Experiment gives unstrained ErAl2 (Fd-3m) an ordered moment of 8.3 μB (for Er, neutron powder diffraction). cubic Laves phase ErAl₂ (+1.6% isotropic strain within the (001) plane) was studied in DFT-PBEsol, where its maximum local spin moment equals 2.477 μB and its average in-plane stress (tensile positive) equals 2.194 GPa.
Within rev-vdW-DF2, W₂MoVTe₈ (space group P3m1) (-0.75% isotropic strain within the (0001) plane) is found to have a maximum local spin moment of 0.748 μB, an E_strained − E_unstrained of 1.362 meV/atom and an average in-plane stress (tensile positive) of -1.101 GPa.
Within hybrid DFT (HSE06), Pb3Mn5S8 (space group P3m1) (remark: not the ground state) is found to have a maximum local spin moment of 4.539 μB.
Within hybrid DFT (HSE06), Ba3NiN2O (space group P4/mmm) is found to have a maximum local spin moment of 1.183 μB.